Simulation summary

Task: estimate the HSE result for Cu2ZnGeSe4 (Pmn21) (-1.6% biaxial strain in the (100) plane).
Answer: computed energy band gap 1.0 eV
Experiment gives unstrained Cu2ZnGeSe4 (I-4) a band gap of 1.38 eV (powder, diffuse reflectance).